DFT results

* AlGa$_2$N$_3$ (P3m1), ε$_{biax}$ = -1.6% in the (10$\bar{1}$0) plane: PBE+D3(BJ) computed min. direct gap 2.590 eV [experimental value: AlGa2N3 (alloy, P63mc): band gap 4.09 eV (film, photoluminescence peak)]
* SiGe (Cm), (010) biaxial strain, ε$_∥$ = -3%, ε$_⊥$ = 0: GGA-PBEsol (remark: doubtful: the gap is so narrow that the bands may be crossed or inverted) computed min. direct gap 0.329 eV
* LiHgP (F-43m), +3% biaxial strain in the (111) plane: PBE+D3(BJ) (remark: doubtful: the gap is so narrow that the bands may be crossed or inverted) computed min. direct gap 0.086 eV
* Sr2ZrPbO6 (P4/mmm), on the lattice of Sr2ZrRuO6: GGA-PBEsol computed min. direct gap 2.262 eV